How well do first-principles methods describe YbPt3 (Pm-3m)?

Volume. Measurements give 16.39 Å³/atom (diffraction). Calculations give 16.99 Å³/atom with HSE06, 17.28 Å³/atom with PBE, 16.47 Å³/atom with PBEsol, 16.84 Å³/atom with r²SCAN, 16.01 Å³/atom with OFR2, 17.06 Å³/atom with HSE12s, 17.21 Å³/atom with LAK, 16.99 Å³/atom with PET-OMat-S (machine-learned potential) and 15.54 Å³/atom with LDA.

Lattice constant a. In the lab it is 4.032 Å (diffraction), 4.045 Å (ordered Cu3Au type) and 4.055 Å (diffraction). Calculations give 4.039 Å with PBEsol.